{"formula": "barium hexafluoropalladate", "sg": "Fm-3m, cubic", "xc": "LDA (VWN)", "harmonic average of the effective mass of holes over crystal directions [m_e]": 6.301}
{"formula": "BAl2P2As", "sg": "I-4m2", "xc": "DFT (LDA)", "calculated energy band gap [eV]": 0.6}
{"formula": "CaInI3", "sg": "Cmcm", "xc": "DFT (LDA)", "average volume per atom [Å³/atom]": 36}
{"formula": "IrLaCaSr2", "sg": "P4/mmm, tetragonal", "xc": "AM05", "E_form [eV atom⁻¹]": -0.1}
{"formula": "ordered ZnS0.5Te0.5", "sg": "P3m1, trigonal", "case": "ε_[11-20] = +2%, uniaxial", "xc": "DFT (r2SCAN)", "ΔE vs. the undeformed cell [meV per atom]": 2.207, "uniaxial stress σ (positive in tension) [GPa]": 1.456}
{"formula": "ordered Si0.5Sn0.5", "sg": "Pnnm, orthorhombic", "xc": "DFT (LDA)", "calculated energy band gap [eV]": 0.2}
{"formula": "Ag3As11", "sg": "Cm, monoclinic", "case": "(001) in-plane biaxial strain of -2%", "xc": "DFT (r2SCAN)", "remark": "without LO-TO splitting", "top zone-centre optical mode [cm⁻¹]": 275}
{"formula": "SnHf3Zn4O12", "sg": "P-1, triclinic", "xc": "DFT (r2SCAN)", "average volume per atom [Å³/atom]": 11}
{"formula": "RhGa3", "sg": "Pm-3m", "xc": "DFT (r2SCAN)", "E_form [eV atom⁻¹]": -0.1, "experimental value": "RhGa3 (P42/mnm): formation enthalpy -179 kJ/mol, or -0.465 eV per atom (by direct synthesis calorimetry)"}
{"formula": "TiSi2C3", "sg": "P3m1, trigonal", "xc": "DFT (r2SCAN)", "cell parameter a [Å]": 3.146, "cell length c [Å]": 7.868, "density [g/cm3]": 3.448, "mean distance to the closest neighbouring atom [Å]": 1.912}
{"formula": "InZr3N", "sg": "Pm-3m, cubic", "xc": "MACE-MPA-0 (machine-learned potential)", "lowest q = 0 optical phonon frequency ν_opt (minus sign if imaginary) [cm⁻¹]": 128.5}
{"formula": "ordered Hg0.25Mg0.75Te", "sg": "Amm2, orthorhombic", "case": "ε_[001] = -1%, uniaxial", "xc": "DFT (r2SCAN)", "ΔE vs. the undeformed cell [meV per atom]": 0.235, "uniaxial stress σ (positive in tension) [GPa]": -0.216}
{"formula": "Al3BNP3", "sg": "Cm, monoclinic", "case": "6 GPa", "xc": "hybrid DFT (HSE06)", "maximum first-shell B–neighbour separation r_max [Å]": 1.594, "relative volume change [%]": -4.751}
{"formula": "chromium diboride", "sg": "P63/mmc, hexagonal", "xc": "DFT (PBEsol)", "DOS near EF (about ±0.4 eV) [states/eV per atom]": 0.377}
{"formula": "MgCaO2", "sg": "R-3m", "xc": "hybrid DFT (HSE06)", "calculated minimum direct band gap [eV]": 5.986}
{"formula": "Mg2Ge2As3P", "sg": "C2", "xc": "DFT (PBEsol)", "average volume per atom [Å³/atom]": 24}
{"formula": "tellurium dioxide", "sg": "Fdd2, orthorhombic", "xc": "hybrid DFT (HSE06)", "remark": "doubtful: two programs disagree under PBEsol", "cell parameter a [Å]": 8.258}
{"formula": "NiCoPd2", "sg": "C2/m, monoclinic", "xc": "DFT (r2SCAN)", "lowest q = 0 optical phonon frequency ν_opt (minus sign if imaginary) [cm⁻¹]": 120.0}
{"formula": "Al3OsMn2", "sg": "P4/mmm, tetragonal", "xc": "DFT (PBEsol)", "E_form [eV atom⁻¹]": -0.2}
{"formula": "ZnCdSeTe", "sg": "P3m1, trigonal", "case": "(0001) in-plane biaxial strain of -3%", "xc": "DFT (LDA)", "ΔE vs. the undeformed cell [meV per atom]": 14.55, "mean in-plane stress σ∥ (positive = tensile) [GPa]": -2.861}
{"formula": "AgRhS2", "sg": "R-3m", "xc": "hybrid DFT (HSE06)", "average volume per atom [Å³/atom]": 19}
{"formula": "Mg3PBr3", "sg": "Pm-3m", "xc": "hybrid DFT (HSE06)", "B0 [GPa]": 51}
{"formula": "WMo2S2Se4", "sg": "Cm", "xc": "DFT (r2SCAN)", "calculated energy band gap [eV]": 1.1}
{"formula": "CdHgC4N4S4", "sg": "I-4, tetragonal", "case": "ε_[100] = -3%, uniaxial", "xc": "DFT (PBEsol)", "remark": "without LO-TO splitting", "top zone-centre optical mode [cm⁻¹]": 2165, "experimental value": "unstrained CdHgC4N4S4 (I-4): highest zone-centre phonon 2120 cm⁻¹ (FTIR absorption)"}
{"formula": "GaNaTe2", "sg": "I-42d, tetragonal", "xc": "DFT (r2SCAN)", "E_form [eV atom⁻¹]": -0.7}
{"formula": "Ag2Ti", "sg": "Cmmm, orthorhombic", "case": "keeping the TiRu2 lattice", "xc": "rVV10", "calculated energy band gap [eV]": 0.0}
{"formula": "YSc2N3", "sg": "Cmcm, orthorhombic", "xc": "PET-OMat-S (machine-learned potential)", "B0 [GPa]": 173}
{"formula": "ZnHgMg2S4", "sg": "R3m, rhombohedral", "xc": "hybrid DFT (HSE06)", "calculated energy band gap [eV]": 2.1}
{"formula": "AlAuInSc", "sg": "Pmmm, orthorhombic", "case": "keeping the ScInGaAl lattice", "xc": "DFT (LDA)", "calculated energy band gap [eV]": 0.0}
{"formula": "hexagonal molybdenum ditelluride", "case": "[1-100]–[0001] shear strain: +3%", "xc": "SCAN", "calculated energy band gap [eV]": 0.9, "experimental value": "unstrained MoTe2 (2H, P63/mmc): band gap 0.86 eV (300 K, near-infrared transmission in diamond anvil cell)"}
{"formula": "LiRbI2O6", "sg": "Pm, monoclinic", "xc": "hybrid DFT (HSE06)", "E_form [eV atom⁻¹]": -0.8}
{"formula": "V3NbTa2C3", "sg": "P3m1, trigonal", "xc": "PET-OMat-S (machine-learned potential)", "B0 [GPa]": 215}